DFT results

orthorhombic HfO₂ in Pmn2₁
functional: r²SCAN+D3(BJ)-ATM
remark: without LO-TO splitting
top optical phonon: 696 cm-1
measured: HfO2 (P21/c): highest zone-centre phonon 773 cm⁻¹ (Raman scattering)